Task: estimate the the RPA on a reaction (on r2SCAN's orbitals, with some energies from r2SCAN) result for CuTaO3 (C2/m) (remark: from its rivals).
Answer: mean voltage with Li down to 0.05 V by the RPA 1.09 V

Task: estimate the evGW0 result for C₅H₈S₂ (P2₁/c).
Answer: calculated band gap 6.79 eV

Q: What does r²SCAN give for the (102) surface of MnFeGa (Pnma)?
A: The surface energy is 1.76 J/m2.

Task: estimate the r²SCAN result for Y₄Ni₃C₅ (C2/m).
Answer: magnetic moment 0.00 μB/atom

Q: What does G0W0 with spin-orbit coupling give for Y₃In₅O₁₂ (Ia3̄d)?
A: The calculated band gap is 3.89 eV.

Q: What does r²SCAN give for the (331) surface of LiZnP (F-43m) (remark: perhaps lowered by a distortion)?
A: The surface energy is 0.43 J/m2.

Q: What does the RPA on two polymorphs (on r2SCAN's orbitals) give for Sr₃MgO₄ (Amm2)?
A: The energy above the other structure by the RPA is 6 meV per atom.

Task: estimate the PBEsol+DMFT at 600 K with a fixed double counting result for Ca₃Pd₇C₂ (R3̄m).
Answer: magnetic ions' share of the states at the poorer edge of the gap by DMFT, taken as 0 if there is no gap or a wide band sets it 0.00 %

Task: estimate the r²SCAN result for Rb₂Ba₂O₃ (C2/m).
Answer: bulk modulus 32 GPa

Task: estimate the r²SCAN result for Al2AsP (P-4m2).
Answer: bulk modulus 83 GPa

Task: estimate the HSE result for Rb₂CdGeTe₄ (I4̄2m).
Answer: calculated band gap 1.30 eV

Task: estimate the r2SCAN+rVV10 result for the K₄P₂O₆·4H₂O (021) surface (Cc).
Answer: surface energy 0.45 J/m2

Task: estimate the a learned potential, Reuss's bound at 300 K, on a structure that the potential relaxed and DFT didn't result for Ag₂Al₂Te₃S (C2).
Answer: Reuss bulk modulus at 300 K by a learned potential 52.8 GPa

Task: estimate the the RPA on the bulk modulus (on r2SCAN's orbitals) result for CaCd₂Al (Cmcm).
Answer: bulk modulus by the RPA 52.6 GPa

Task: estimate the HSE result for TaVO₄ (I4₁md).
Answer: calculated band gap 2.77 eV

Q: What does r2SCAN+rVV10 give for HgCdTeSe (R3m)?
A: The formation energy is -0.40 eV/atom.

Task: estimate the r²SCAN result for ErCoSi (Pnma).
Answer: bulk modulus 108 GPa

Q: What does r²SCAN give for the Cu₅S₄ (114) surface (I4̄2m)?
A: The surface energy is 0.54 J/m2.

Q: What does rev-vdW-DF2 give for AlGeSe₃ (P3̄1m)?
A: The formation energy is -0.54 eV/atom.

Task: estimate the r²SCAN result for Fe₂Ni (Cmcm).
Answer: bulk modulus 185 GPa
In experiments on Fe2Ni (alloy, Fm-3m), the bulk modulus is 101.6 GPa (298 K, adiabatic).

Task: estimate the derived from diffusion Monte Carlo on cohesion (with LDA's fixed nodes) and from the RPA on formation and cohesion (on r2SCAN's orbitals) result for SrS₃ (Aea2).
Answer: shortfall of the RPA's cohesive energy 0.14 eV per atom

Task: estimate the r²SCAN result for the Ba₃MnN₃ (101̄1) surface (P6₃/m).
Answer: surface energy 0.54 J/m2

Q: What does rev-vdW-DF2 give for Pt₃Se₄ (R3̄m)?
A: The formation energy is -0.33 eV/atom.

Task: estimate the HSE result for Li₂BaP₂ (I4/mmm).
Answer: calculated least direct gap 0.89 eV

Task: estimate the derived from r2SCAN and from AFQMC on cohesion (with the RPA's size correction) result for LiCaN (Pnma).
Answer: cohesive energy by AFQMC per volume 0.2474 eV/Å³

Task: estimate the HSE result for ZnAlSbTe (Pmn2₁).
Answer: calculated least direct gap 2.22 eV

Task: estimate the HSE result for Cu₂GeTeS₂ (Imm2).
Answer: calculated least direct gap 1.23 eV and calculated band gap with spin-orbit coupling 1.00 eV

Task: estimate the r2SCAN+rVV10 result for chalcopyrite CuInSe₂ (I4̄2d).
Answer: volume 24.2 Å³/atom
Experiment gives CuInSe2 (I-42d) a volume of 24.24 Å³/atom (diffraction).

Task: estimate the AFQMC on the volume (with the RPA's size correction) result for CsAg₂Cl₃ (Immm).
Answer: bulk modulus by AFQMC 29.6 GPa, volume by AFQMC 27.66 Å³ per atom and correction by AFQMC to the volume 0.6 %

Q: What does the RPA on a reaction (on r2SCAN's orbitals) give for Rh₃Ga (I4/mmm)?
A: The energy to give off solid Ga by the RPA is 1.43 eV per Ga atom.

Q: What does r²SCAN give for Ru₇IrO₁₆ (Immm)?
A: The bulk modulus is 265 GPa.

Q: What does r2SCAN+rVV10 give for body-centered orthorhombic BeH₂ (nonmagnetic calculation)?
A: The volume is 7.7 Å³/atom.
Experimentally, BeH2 (Ibam) has a volume of 8.09 Å³/atom (diffraction).